Simulation summary

CO2 (P42/mnm, No. 136), started as P42/mnm | B1WC | calculated band gap 8.28 eV
HfPtS4 (I41md, No. 109) | HSE06 hybrid DFT (remark: doubtful: it includes the strain energy of another functional's geometry) | formation energy from the elements -0.77 eV per atom
RhCo5Ni4 (P3m1, No. 156), -2.25% biaxial strain in the (0001) plane, other dimensions held | MS-PBEl | N(E) within ~0.2 eV of E_F 0.766 states/eV per atom | spin polarization near the Fermi level -54.74 % | highest spin magnetic moment among all atomic sites 1.907 μ_B
AgCu4S4 (P-3m1, No. 164) | r2SCAN meta-GGA | cell volume per atom 16.8 Å³ per atom
Hf4ZrS9Te (P3m1, No. 156), +0.5% biaxial strain in the (0001) plane | rev-vdW-DF2 | cell volume per atom 23.1 Å³ per atom
Ag3InSn2 (P6/mmm, No. 191) | MACE-MPA-0 (machine-learned potential) | formation energy from the elements 0.05 eV per atom
Fe5Cd (Cmmm, No. 65) | HSE06 hybrid DFT | cell volume per atom 13.8 Å³ per atom
Mg5SnSe4Te2 (Pmm2, No. 25) | PET-OMAD-S (machine-learned potential) | lowest ω_opt(Γ) (< 0 if imaginary) -76.09 cm-1
FeGe2 (P4/mmm, No. 123), spins ferromagnetic | GGA-PBEsol | elastic constant C13 68.67 GPa | elastic constant C33 338.0 GPa | elastic constant C44 78.01 GPa | highest spin magnetic moment among all atomic sites 0.177 μ_B | Voigt-Reuss-Hill Poisson ratio ν_VRH 0.253 | longitudinal sound speed in the polycrystalline material 5.650 km/s [experiment: FeGe2 (I4/mcm): ordered moment 1.2 μB (for Fe)]
Pd6Ni (C2/m) | r2SCAN meta-GGA | net spin moment 0.45 μB per atom
Au2GaSn2 (Cmc21, No. 36), +2.4% uniaxial strain along [010] | HSE12s | N(E) within ~0.2 eV of E_F 0.221 states/eV per atom | energy difference ΔE with respect to the unstrained lattice 3.307 meV per atom | σ_uniaxial (tensile > 0) 1.842 GPa
CsK2RhO2 (I4/mmm, No. 139), +3% biaxial strain in the (001) plane | PBEsol+SOC | highest spin magnetic moment among all atomic sites 1.302 μ_B | magnitude of the largest atomic orbital magnetic moment 0.023 μ_B
Sr2CuSb2O8 (C2/m, No. 12), on the lattice of Sr2CuP2O8 | PBEsol0 | calculated band gap 3.70 eV
Y2Pt2O5 (P42/m, No. 84) | GGA-PBEsol | cell volume per atom 12.4 Å³ per atom
NbRuCoPt (Pmmm), +1.5% biaxial strain in the (001) plane | WC | N(E) within ~0.2 eV of E_F 0.789 states/eV per atom | average Fermi velocity 3.555 10⁵ m/s
CaB2O4 (Cccm) | LAK | formation energy from the elements -2.84 eV per atom [experiment: CaB2O4 (Pbcn): formation enthalpy -2.994 eV/atom (298 K)]